AgScS2 (space group #5)
functional: G0W0 from r²SCAN (with r²SCAN's spin-orbit coupling added)
calculated minimum direct band gap (G0W0+SOC): 2.90 eV
lowest direct bandgap relative to the fundamental bandgap (one-shot GW with spin-orbit interaction): 0.81 eV

CsTa(PO4)2 (space group P21/m)
functional: r²SCAN+rVV10
mass per unit volume: 4.16 g/cm^3
E_hull (compound itself excluded from the hull): 21 meV per atom
cohesive energy of the solid: 5.94 eV per atom

SrRh2O4 (space group #59)
functional: r2SCAN
mass per unit volume: 6.40 g/cm^3
E_hull (compound itself excluded from the hull): 54 meV per atom
cohesive energy of the solid: 4.98 eV per atom

Rb2LuSi4O10F (space group #11)
functional: r2SCAN
mean atomic volume: 15.2 Å^3/atom
observed: volume = 15.16 Å³/atom (298 K, diffraction)

RaSrMg2Se4 (space group #8)
functional: PBEsol
E_form: -1.58 eV per atom

strontium hydride fluoride (SrHF) (space group #189)
functional: r²SCAN, fully quasi-harmonic
mean linear thermal expansion coefficient at room temperature within the full quasi-harmonic approximation (r2SCAN): 20.3 ppm/K

PbBiAuF8 (space group #82)
functional: r2SCAN
net magnetic moment μ: 0.00 Bohr magnetons per atom

BaMg2In2 (space group #139)
functional: r²SCAN+rVV10
spectral width of the hyperbolic region: 0.00 eV
chroma √(a*² + b*²): 11
CIELAB L*: 80
a* (+ red, − green): -1
b* color value (+ yellow, − blue): 11
minimum plasma energy over polarizations: 4.28 eV

K4HfTiO6 (space group Cm)
functional: r²SCANh
E_form: -2.69 eV per atom

Lu2RuHg (space group #123)
functional: r2SCAN
net magnetic moment μ: 0.00 Bohr magnetons per atom

Sc2InC (space group P63/mmc)
functional: r2SCAN
spectral width of the hyperbolic region: 0.33 eV
chroma √(a*² + b*²): 9
CIELAB L*: 75
a* (+ red, − green): 0.00
b* color value (+ yellow, − blue): 9
minimum plasma energy over polarizations: 0.66 eV

NaC3 (space group #164)
functional: r2SCAN
mean atomic volume: 15.5 Å^3/atom